crystal, space group, case, method, remark, result, observed
La₂CoSiO₆, "P4/mmm, No. 123", -, PET-OMat-S (machine-learned potential), -, VRH shear modulus G 83.49 GPa; Hill-averaged Young's modulus 212.1 GPa; C11 265.6 GPa; C12 79.27 GPa; C13 102.7 GPa; C33 289.6 GPa, -
Ni₂ZnSi, "Fm3̄m, No. 225", lattice fixed to that of Ni₂ZnGe, PET-OMat-S (machine-learned potential), -, VRH shear modulus G 27.91 GPa; Hill-averaged Young's modulus 77.87 GPa; C11 142.3 GPa; C12 114.3 GPa; C44 44.20 GPa; ν_VRH 0.395, -
TiSSe, Cm, -, DFT-PBEsol, -, average volume per atom 19.8 A^3/atom, -
rutile manganese(II) fluoride, -, "(001)-plane biaxial strain: +3.6%, cell clamped out of plane", DFT-PBEsol, not the ground state; doubtful, softest optical mode frequency at q = 0 (negative if unstable) 86.28 1/cm, -
Hf₂ZrNiSi₄, "Pm, No. 6", -, DFT-r2SCAN, -, electronic density of states near the Fermi level (within about 0.2 eV) 0.481 states/eV per atom, -
Cs₂AuO₄, "I4/mmm, No. 139", -, SevenNet-l3i5 (machine-learned potential), -, bulk elastic modulus 38 GPa, -
MnFe₂CoNi₈, "Pmm2, No. 25", under biaxial strain of -0.8% in the (010) plane, DFT-PBE, -, average volume per atom 11.1 A^3/atom, -
W₂Mo, "Fmmm, No. 69", "ε_[100] = +1.5%, uniaxial", EAM (force field), -, ΔE vs. the undeformed cell 4.240 meV per atom; uniaxial stress (tension positive) 5.668 GPa, -
Cd₂ZnTe₃, "I4̄m2, No. 119", -, DFT-PBEsol, -, harmonic mean of the directional hole effective masses 0.151 m_0; VRH shear modulus G 16.72 GPa; Hill-averaged Young's modulus 44.54 GPa; C11 70.40 GPa; C12 24.33 GPa, -
Cd₃Ag₂Cu₇, "P4̄m2, No. 115", -, DFT-PBEsol, -, mass per unit volume 9.733 g/cm³; nearest-neighbor distance averaged over all atoms 2.661 Å; lattice parameter a 3.811 Å; length of lattice vector c 11.72 Å; mean distance between the cadmium site and the 12 closest atoms 2.718 Å, -
Au3Li, Pm-3m, -, DFT-PBEsol, -, E_f -0.36 eV/atom, -
Pt₃PdSi₄, "Pm, No. 6", under biaxial strain of +1.2% in the (100) plane, SevenNet-l3i5 (machine-learned potential), -, ΔE vs. the undeformed cell 2.612 meV per atom; mean in-plane stress σ_∥ (positive = tensile) 2.255 GPa, -
InAuSb2, P3m1, -, DFT-PBE, -, electronic density of states near the Fermi level (within about 0.2 eV) 0.588 states/eV per atom; Fermi-surface average of v_F 5.946 10⁵ m/s, -
MnCoSn₄, "I422, No. 97", -, DFT-PBE, doubtful, electronic density of states near the Fermi level (within about 0.4 eV) 0.540 states/eV per atom; largest on-site spin moment 2.619 μ_B, -
AgCuAl, C2/m, "+3% biaxial strain in the (001) plane, other dimensions held", EAM (force field), doubtful: it relaxed to a cell whose proportions differ from the given one's by over 8%, ΔE vs. the undeformed cell 21.79 meV per atom; mean in-plane stress σ_∥ (positive = tensile) 6.908 GPa, -
KTaO3, R-3, -, DFT-PBE, -, calculated minimum direct band gap 4.681 eV, "KTaO3 (Pm-3m): smallest direct gap 4.15 eV (295 K, spectroscopic ellipsometry)"